Simulation summary

When bismuth antimonate (space group I41/a) (P = 7.5 GPa) is calculated with DFT-PBE, the electron effective mass m* is 0.78 m₀.
We ran DFT-PBE on In2Zn2MgO6 (space group R3m) (under biaxial strain of +2.4% in the (0001) plane) (remark: doubtful) and found that its orientationally averaged effective hole mass (harmonic average) is 3.040 m₀.
We ran DFT-PBE on HfGeO4 (space group Pmmn) (on the lattice of HfZrO4) and found that its average nearest-neighbor distance is 2.013 angstrom and its mean Ge-site bond distance (CN = 4) is 1.994 angstrom.
When rock-salt lead(II) telluride (space group Fm-3m) is calculated with DFT-PBEsol, the θD from the mean sound velocity is 185.9 K. In experiments on it, the Debye temperature is 125 K (cubic, single crystal).
When CuZn4O5 (space group R3m) is calculated with DFT-PBE, the volume is 12.3 Å³ per atom.
We ran MACE-MPA-0+D3(BJ) (machine-learned potential) on cubic argentous oxide (space group Pn-3m) (under biaxial strain of +0.8% in the (110) plane) and found that its softest optical mode frequency at q = 0 (negative if unstable) is 25.46 cm-1.
When Ge2V2Te5 (space group P-3m1) is calculated with rSCAN, the electronic DOS in a window of about ±0.2 eV centered on the Fermi energy is 0.650 states/eV per atom, the spin polarization near the Fermi level is 90.88 % and the largest local spin magnetic moment μ_spin is 2.286 μ_B.
When WNb3Mo2C3 (space group P3m1) is calculated with DFT-r2SCAN, the formation enthalpy is -0.38 eV/atom.
We ran revPBE on cadmium metal (space group I4/mmm) and found that its volume is 23.6 Å³ per atom. As measured, Cd (P63/mmc) has a volume of 21.59 Å³/atom (diffraction).
We ran DFT-PBE on orthorhombic magnesium silicon nitride (under biaxial strain of +1% in the (010) plane) and found that its theoretical lowest direct bandgap is 4.266 eV. Measurements on MgSiN2 (Pna21) find a smallest direct gap of 6.35 eV (film, optical transmittance).
We ran PW91 on Cu9NiPt2 (space group P4/mmm) (under biaxial strain of -1% in the (110) plane) and found that its ΔE vs. the undeformed cell is 1.908 meV per atom and its average in-plane stress (tensile positive) is -2.521 GPa.
When Ge4S2SeTe (space group Pm) (under biaxial strain of +2% in the (001) plane) is calculated with DFT-PBE, the electron effective mass m* is 0.25 m₀.
When 3C-SiC (space group F-43m) (+1.5% biaxial strain in the (110) plane) is calculated with DFT-PBEsol, the theoretical bandgap is 1.11 eV. In experiments on unstrained SiC (3C, F-43m), the band gap is 2.2 eV (bulk).
When Zn3Cd2MgO6 (space group Cm) (under biaxial strain of +3.6% in the (100) plane) is calculated with DFT (LDA), the orientationally averaged effective hole mass (harmonic average) is 0.294 m₀.
When B2 CoAl (space group Pm-3m) (+1% biaxial strain in the (001) plane) is calculated with PET-OMat-S (machine-learned potential) (remark: without LO-TO splitting), the highest-frequency Γ mode without LO–TO splitting is 320 cm-1.
We ran DFT-PBEsol on Ca3BiCl3 (space group Pm-3m) and found that its theoretical lowest direct bandgap is 1.653 eV.
We ran DFT-PBEsol on ScCu2AlO4 (space group C2/m) and found that its electron effective mass m* is 0.66 m₀.
When a sheet of ZrSSe is calculated with DFT-PBE, the theoretical lowest direct bandgap is 0.661 eV.
We ran DFT-PBEsol on tritungsten carbide (space group Pnma) and found that its formation enthalpy is 0.10 eV/atom.
We ran HSE03 on VHfO4 (space group R-3m) and found that its largest local spin magnetic moment μ_spin is 1.197 μ_B.
When rock-salt silver(I) bromide is calculated with PET-OMat-S (machine-learned potential), the shear modulus (VRH average) is 9.09 GPa, the Young's modulus (Voigt–Reuss–Hill average) is 25.29 GPa, the elastic stiffness constant C11 is 51.60 GPa, the elastic stiffness constant C12 is 32.08 GPa, the elastic stiffness constant C44 is 8.67 GPa and the Poisson's ratio (Voigt–Reuss–Hill average) is 0.391. In experiments on AgBr (Fm-3m), the shear modulus is 8.7 GPa (treated as isotropic solid), the Young's modulus is 25.3 GPa, the C11 is 56.2 GPa (rock salt, single crystal), the C12 is 33 GPa (single crystal, 293 K, ultrasonic), the C44 is 7.24 GPa (NaCl type, single crystal, 300 K, adiabatic) and the Poisson's ratio is 0.399.
When Mo3WSeTe7 (space group P3m1) (under biaxial strain of -1.5% in the (0001) plane) is calculated with r²SCAN+rVV10, the electron effective mass m* is 0.52 m₀.
When Si3C2Ge (space group P3m1) is calculated with rev-vdW-DF2 (remark: doubtful: the average over energy may be far from the value at the Fermi level itself, and can even change the other way), the electronic DOS in a window of about ±0.4 eV centered on the Fermi energy is 0.224 states/eV per atom.
When Ni2Sr3O5 (space group Cm) is calculated with DFT-r2SCAN, the theoretical band gap on the k-point mesh, which may exceed the true gap (0 if below 0.1 eV) is 0.00 eV.